Calculated properties

Calculations on W2MoCrN4 (Cm) (+0.75% biaxial strain in the (100) plane) with DFT (PBE) (remark: doubtful) yield an atomic volume of 9.9 Å³ per atom.

With GFN1-xTB (tight binding), we obtain for InGa3As4 (indium gallium arsenide) (R3m) an atomic volume of 24.3 Å³ per atom.

Calculations on Li2ZrWO6 (lithium zirconium tungsten oxide) (R3) with DFT (PBEsol) yield an atomic volume of 10.6 Å³ per atom.

With DFT (LDA), we obtain for ZnSnP2 (Aem2) an atomic volume of 21.8 Å³ per atom.

Calculations on Ag2CdFeF7 (silver cadmium iron fluoride) (Imma) with PBE+U yield an atomic volume of 15.5 Å³ per atom.

Calculations on Ga5AlAs6 (gallium aluminum arsenide) (R3) (biaxially strained by +3.6% in the (0001) plane) with GFN1-xTB (tight binding) yield an atomic volume of 25.0 Å³ per atom.

Calculations on zinc-blende germanium carbide with DFT (PBEsol) yield an atomic volume of 11.9 Å³ per atom.

With PET-OMAD-S (machine-learned potential), we obtain for Zn4SSeTe2 (R3m) an atomic volume of 24.3 Å³ per atom.

As measured, W (Im-3m) has a volume of 15.85 Å³/atom (diffraction). Calculations on bcc tungsten with r²SCAN+rVV10 yield an atomic volume of 15.7 Å³ per atom.

In the lab, CrMn2SbO6 (P21/c) shows a volume of 10.63 Å³/atom (300 K, diffraction). With PBE+U, we obtain for perovskite CrMn2SbO6 an atomic volume of 11.1 Å³ per atom.

When unstrained Nb (Im-3m) is measured, the volume is 18.07 Å³/atom (diffraction). With DFT (PBEsol), we obtain for body-centered cubic niobium (biaxially strained by -0.75% in the (001) plane) an atomic volume of 17.4 Å³ per atom.

Calculations on lithium tetrabromopalladate(II) (P4/mmm) with PET-OMAD-S (machine-learned potential) yield an atomic volume of 24.8 Å³ per atom.